DFT results

With HSE06, we obtain for the W-Al compound WAl2 (P6_422, No. 181) a formation energy of 0.0 eV per atom. Calculations on TiSi3VC5 (P3m1) with GAM yield a formation energy of 0.2 eV per atom. Calculations on Y2CuZn4Ga3 (P-4m2) with PET-OMat-S (machine-learned potential) yield a formation energy of -0.4 eV per atom. Calculations on PbZn4S4Te (Imm2, No. 44) with r²SCAN yield a formation energy of -0.7 eV per atom. Calculations on the Rh-Sn compound Rh5Sn3 (Cmmm, No. 65) with r²SCAN yield a formation energy of -0.4 eV per atom. Calculations on the Mn-Fe-Pt-Pd compound MnFe5PtPd (Amm2, No. 38) with WC (remark: doubtful: it includes the strain energy of another functional's geometry) yield a formation energy of 0.1 eV per atom. Calculations on the Mo-Cu compound MoCu (Pmma, No. 51) with RPA@r2SCAN yield a formation energy of 0.3 eV per atom. Calculations on the calcium copper aluminum germanide CaCuAl4Ge2 (R-3m, No. 166) with PBEsol yield a formation energy of -0.3 eV per atom. Calculations on B2Al3N4P (I-4m2, No. 119) with LDA yield a formation energy of -1.3 eV per atom. Calculations on ZnAl2GeO6 (P-3m1, No. 164) with r2SCAN+D3(BJ) yield a formation energy of -2.4 eV per atom. With r²SCAN, we obtain for Ag2HgSnSSe3 (Cm, No. 8) a formation energy of -0.3 eV per atom. With r²SCAN, we obtain for the Mg-Ta-Co-Ga compound MgTaCo4Ga2 (P4/mmm, No. 123) a formation energy of -0.2 eV per atom. With LDA, we obtain for vanadium digermanide (VGe2) (Fddd, No. 70) (remark: doubtful: it includes the strain energy of another functional's geometry) a formation energy of -0.2 eV per atom. With r²SCAN, we obtain for the yttrium manganese nickel arsenide Y2MnNi4As3 (P-4m2, No. 115) (remark: doubtful: it includes the strain energy of another functional's geometry) a formation energy of -0.8 eV per atom. Calculations on the V-Mo-Cu compound V4Mo3Cu (P4/mmm, No. 123) with PET-OMat-S (machine-learned potential) yield a formation energy of 0.0 eV per atom. Calculations on the Pt-Pd-Sn compound Pt3Pd4Sn (C2/m, No. 12) with r2SCAN+rVV10 (remark: doubtful: it includes the strain energy of another functional's geometry) yield a formation energy of -0.3 eV per atom. With optB88-vdW, we obtain for the hafnium zirconium tin sulfide Hf2ZrSn2S10 (P-3m1, No. 164) (remark: doubtful: it includes the strain energy of another functional's geometry) a formation energy of -1.4 eV per atom. With HSE06, we obtain for the manganese iron germanide MnFe2Ge3 (Cmmm, No. 65) (remark: doubtful) a formation energy of 0.0 eV per atom. With r2SCAN+D3(BJ), we obtain for BiSc5Se6Te3 (P3m1, No. 156) a formation energy of -1.5 eV per atom. With PBEsol, we obtain for Sr3Ca3As4Bi2 (P-62m, No. 189) a formation energy of -1.0 eV per atom. With LDA, we obtain for the V-Ga compound V2Ga (Cmcm, No. 63) (remark: doubtful: the cells may differ in a second way, such as a distortion that only some of them made, so their differences needn't come from the stated change) a formation energy of -0.2 eV per atom. Calculations on the copper scandium telluride CuScTe2 (P-4m2, No. 115) with r2SCAN+D3(BJ) yield a formation energy of -0.8 eV per atom. With mBEEF, we obtain for the lithium silver tungsten oxide LiAgWO4 (I-4, No. 82) a formation energy of -1.9 eV per atom. With PBEsol, we obtain for the Ba-Ru-Ni compound BaRu3Ni2 (P6/mmm, No. 191) a formation energy of 0.4 eV per atom. Calculations on Sc2RuCu (Fm-3m) with vdW-DF3-opt1 yield a formation energy of -0.5 eV per atom. Calculations on V2Pt3S3Se7 (P3m1, No. 156) with MACE-MPA-0 (machine-learned potential) (remark: doubtful: it includes the strain energy of another functional's geometry) yield a formation energy of -0.5 eV per atom. Calculations on In4BSb5 (R-3m, No. 166) with PBEsol yield a formation energy of 0.3 eV per atom. Calculations on the cesium manganese iron oxide CsMnFeO6 (P-31c, No. 163) with PBEsol (remark: not the ground state) yield a formation energy of -1.3 eV per atom. Calculations on the Cd-Pt-Zn compound CdPt4Zn3 (I4/mmm, No. 139) with PBEsol yield a formation energy of -0.5 eV per atom. Calculations on the Ti-Rh-Co-Sn compound TiRhCoSn (R3m, No. 160) with PBEsol yield a formation energy of -0.5 eV per atom. When Cu2ZnSnS4 (I-4) is measured, the formation enthalpy is -467.6 kJ/mol. Calculations on copper zinc tin sulphide (Cu2ZnSnS4) (Aem2, No. 39) with r²SCAN yield a formation energy of -0.5 eV per atom. With PET-MAD-S 1.6 (machine-learned potential), we obtain for the Ta-Pt-Pd compound Ta4Pt5Pd (P4/mmm, No. 123) a formation energy of -0.6 eV per atom.